Computed values

According to r2SCAN+D3(BJ)-ATM, the magnesium zirconium titanium oxide MgZrTiO$_5$ (Cmc2$_1$, no. 36) has a volume of 12.3 Å³/atom.
At the DFT (PBEsol) level, the cadmium zinc sulfide CdZn$_5$S$_6$ (P-4m2, no. 115) shows a volume of 20.0 Å³/atom.
According to N12, In2SnSe (I-42d) has a volume of 33.2 Å³/atom.
As measured, SrAgBi (P63/mmc) has a volume of 29.10 Å³/atom (diffraction). According to HSE06 hybrid DFT, the Sr-Ag-Bi compound SrAgBi (I4$_1$md, no. 109) has a volume of 31.8 Å³/atom.
According to r2SCAN meta-GGA, the La-Ti-Zn compound LaTi$_2$Zn (P4/mmm, no. 123) has a volume of 20.1 Å³/atom.
At the SCAN+rVV10 level, the indium aluminum nitride InAl$_4$N$_5$ (R-3m, no. 166) (external pressure of 12 GPa) shows a volume of 8.6 Å³/atom.
At the PET-OMAD-S (machine-learned potential) level, the magnesium zinc oxide MgZnO$_2$ (Cmmm, no. 65) (+0.75% equibiaxial strain in (001)) shows a volume of 12.5 Å³/atom.
At the PET-MAD-S 1.6+D3(BJ) (machine-learned potential) level, Rb2PdH6 (Fm-3m) (at 3 GPa) shows a volume of 14.4 Å³/atom.